1. K2Ca(CO3)2 (R-3m): DFT-r2SCAN volume 13.7 Å³/atom; vs experimental value: volume 13.83 Å³/atom (diffraction)
2. CrTmO$_{4}$ (I4$_{1}$22, no. 98): r2SCAN+U volume 12.7 Å³/atom; vs experimental value: CrTmO4 (I41/amd): volume 12.74 Å³/atom (diffraction)